{"compound": "AlW5", "space_group": "P4/mmm, No. 123", "system": "at the lattice parameters of Cr5Al", "method": "PET-OMat-S (machine-learned potential)", "remark": "without LO-TO splitting", "ω_max(Γ) [cm^-1]": 468}
{"compound": "Ga2CdHf", "space_group": "P4/mmm, No. 123", "method": "RPA@r2SCAN", "E_form [eV/atom]": -0.26}
{"compound": "GaY2Sc3N6", "space_group": "P-6m2, No. 187", "method": "PET-MAD-S 1.6+D3(BJ) (machine-learned potential)", "bulk modulus B0 [GPa]": 144}
{"compound": "Mn2SrBa2O8", "space_group": "R-3m, No. 166", "system": "ε_biax = -1.5% in the (0001) plane", "method": "r²SCAN", "largest on-site spin moment [Bohr magnetons]": 1.536, "total energy per atom referenced to zero strain [meV atom⁻¹]": 2.956, "mean in-plane stress σ∥ (positive = tensile) [GPa]": -2.136}
{"compound": "PdRb2F3Cl", "space_group": "Amm2, No. 38", "system": "under +2.25% shear between [001] and [010]", "method": "HSE", "mean NN distance [Å]": 2.281, "smallest first-neighbour distance of rubidium [Å]": 2.884, "longest center-to-vertex distance in the Rb coordination polyhedron [Å]": 3.005}
{"compound": "CuMn2InTe4", "space_group": "I-42m", "method": "r²SCAN", "E_form [eV/atom]": -0.48}
{"compound": "Ni5Ta", "space_group": "F-43m, No. 216", "system": "uniaxial strain ε = -1.2% along [111]", "method": "HSEsol", "calculated band-gap energy [eV]": 0.00}
{"compound": "SnHfSi2O7", "space_group": "C2", "method": "r²SCAN", "electron band mass [m_e]": 1.13}
{"compound": "Cu3SrBa2O6", "space_group": "C2/m, No. 12", "system": "ε_biax = +2.4% in the (100) plane", "method": "r2SCAN+SOC", "calculated band-gap energy [eV]": 0.00}
{"compound": "MgZn2Hg3Se4Te2", "space_group": "Cm", "method": "GGA-PBEsol", "bulk modulus B0 [GPa]": 50}
{"compound": "CaIrO3-type MgSiO3", "method": "PET-OMAD-S (machine-learned potential)", "remark": "without LO-TO splitting", "ω_max(Γ) [cm^-1]": 800, "lab value": "MgSiO3 (R-3): highest zone-centre phonon 802 cm⁻¹ (powder, 293 K, Raman spectroscopy)"}
{"compound": "In2NAs", "space_group": "P3m1, No. 156", "system": "ε_biax = -3% in the (10-10) plane", "method": "LDA", "density of states within about 0.2 eV of the Fermi energy [states/eV per atom]": 0.148, "total energy per atom referenced to zero strain [meV atom⁻¹]": 15.05, "mean in-plane stress σ∥ (positive = tensile) [GPa]": -3.803}
{"compound": "Zn4Cu6VTa", "space_group": "I4/mmm, No. 139", "system": "20 GPa", "method": "SOGGA", "atomic volume [Å3/atom]": 11.4}
{"compound": "NiCu3", "space_group": "Pmm2, No. 25", "method": "HSEsol", "density of states within about 0.2 eV of the Fermi energy [states/eV per atom]": 0.331, "average vF [10⁵ m/s]": 6.861}
{"compound": "Rh3Ti", "space_group": "R-3m, No. 166", "method": "r²SCAN", "atomic volume [Å3/atom]": 13.9, "lab value": "Rh3Ti (Pm-3m): volume 13.96 Å³/atom (diffraction)"}
{"compound": "Sn2NiInPd", "space_group": "P3m1, No. 156", "method": "rMS-RPBEl", "density of states within about 0.2 eV of the Fermi energy [states/eV per atom]": 0.521}